LiCu7Mo3O16(ClO4) [P1]
functional: HSE06
average volume per atom: 14 A^3/atom

CsTa2WTe2S4 [Amm2]
functional: r2SCAN
average volume per atom: 28 A^3/atom

MgSc2Ga2O7 [Pm]
functional: r2SCAN
average volume per atom: 11 A^3/atom

Zn16Sn15TeO48 [P1]
functional: r2SCANh
average volume per atom: 11 A^3/atom

Na4RuIr3Si4 [P-42m]
functional: r2SCANh
average volume per atom: 19 A^3/atom

CuGaSnSeS3 [C2/m]
functional: HSE06
average volume per atom: 20 A^3/atom

RuIrSiP [Pmn2_1]
functional: r2SCAN
average volume per atom: 14 A^3/atom

K6OS2 [P-62m]
functional: r2SCAN+rVV10
average volume per atom: 26 A^3/atom

AgAlF6 [C2/m]
functional: r2SCAN+rVV10
average volume per atom: 15 A^3/atom

OsAs2Se [P1]
functional: r2SCAN
average volume per atom: 20 A^3/atom

Na20Ag4Ge8PoSe27 [P1]
functional: HSEsol
average volume per atom: 26 A^3/atom

rhombohedral K2Sn2O3
functional: r2SCAN+rVV10
average volume per atom: 21 A^3/atom
expt.: volume = 21.28 Å³/atom (diffraction)

rock-salt SrO [Fm-3m]
functional: r2SCANh
average volume per atom: 17 A^3/atom
expt.: volume = 14.99 Å³/atom (diffraction)

Co3Ni5 [P-6m2]
functional: r2SCAN
average volume per atom: 11 A^3/atom

Re25Co3B12 [Pm]
functional: r2SCAN
average volume per atom: 12 A^3/atom

Mg6Cd2S7Cl2 [Immm]
functional: r2SCAN+rVV10
average volume per atom: 19 A^3/atom